As measured, C (Fd-3m) has a Poisson's ratio of 0.07 (diamond, 298 K), a Vickers hardness of 10000 kgf/mm², or 98.067 GPa (diamond, natural), a longitudinal speed of sound of 18000 m/s, or 18 km/s (diamond), a transverse speed of sound of 12.35 km/s (295 K, Voigt-Reuss-Hill average of measured elastic constants) and a Debye temperature of 2230 K (diamond, low-temperature value). Calculations on C (Fd-3m) with PBE yield a VRH Poisson's ratio of 0.067, an empirically estimated Vickers hardness of 78.98 GPa, an aggregate compressional wave velocity V_P of 17.98 km/s, a v_t (polycrystal) of 12.25 km/s and a θ_D from the mean sound velocity of 2223 K.

Calculations on CdSn5S6 (Pm, No. 6) (+1.5% biaxial strain in the (010) plane, other dimensions held) with r2SCAN+rVV10 yield an electron band mass of 0.34 m_0.

With optB86b-vdW, we obtain for PtAs2 (P-3m1, No. 164) an electronic density of states near the Fermi level (within about 0.4 eV) of 0.464 states/eV per atom.

Calculations on rocksalt NbC (at 1.5 GPa) with PBEsol yield an electronic density of states near the Fermi level (within about 0.2 eV) of 0.357 states/eV per atom, a mean Fermi speed of 8.212 10⁵ m/s, a direction-averaged ω_p of 7.622 eV and a product of resistivity and electron mean free path, averaged over directions of 7.024 10⁻¹⁶ Ω m².

Calculations on WTiO4 (Cmmm, No. 65) with PBE yield an atomic volume of 11.1 Å³ per atom.

With PBEsol, we obtain for paraelectric LiNbO3 (at 16 GPa) an electron band mass of 0.61 m_0.

Calculations on LiInO2 (I41/amd) with r2SCAN (remark: without LO-TO splitting) yield a highest-frequency Γ mode without LO–TO splitting of 562 cm^-1.

Calculations on Na3LiS4 (P-3m1, No. 164) (-1.2% biaxial strain in the (0001) plane) with vdW-DF-cx yield a hole effective mass (harmonic mean over directions) of 1.452 m_0.

Calculations on a 2D sheet of W2Se3S (+2% biaxial strain in its plane) with GFN1-xTB (tight binding) yield a wavenumber of the lowest-lying optical phonon at the Brillouin zone centre (negative if imaginary) of 86.06 cm^-1.

With PBE, we obtain for CaPbPI (Pmm2, No. 25) (remark: without LO-TO splitting) a highest-frequency Γ mode without LO–TO splitting of 272 cm^-1.

In the lab, unstrained CsH2PO4 (P21/m) shows a static permittivity of 6.15 (285 K, at 9.5 GHz). With PBEsol, we obtain for CsH2PO4 (P2_1, No. 4) (-1.6% biaxial strain in the (001) plane) a static dielectric constant κ of 7.6.

Calculations on CuPbF6 (P-1, No. 2) with r2SCAN yield a largest single-site spin moment (m_max) of 0.846 μ_B.

With RPBE, we obtain for RhNi2Al3 (P-3m1, No. 164) a ΔE_f of -0.74 eV/atom.

With PBE+D3(BJ), we obtain for zinc-blende GaAs (F-43m) (+3% biaxial strain in the (001) plane) a total energy per atom referenced to zero strain of 13.35 meV atom⁻¹ and a mean in-plane stress (negative in compression) of 2.924 GPa.

Calculations on a sheet of TaSnSe4 (+3% uniaxial strain along a shortest lattice vector) with PBE yield an electronic density of states near the Fermi level (within about 0.2 eV) of 0.448 states/eV per atom, a total energy per atom referenced to zero strain of 5.323 meV atom⁻¹ and a uniaxial membrane stress (negative in compression) of 1.300 N/m.

Calculations on LaTiO2Se (P4/mmm, No. 123) (on the lattice of LaTiO2S) with PBEsol yield a calculated band gap of 0.00 eV.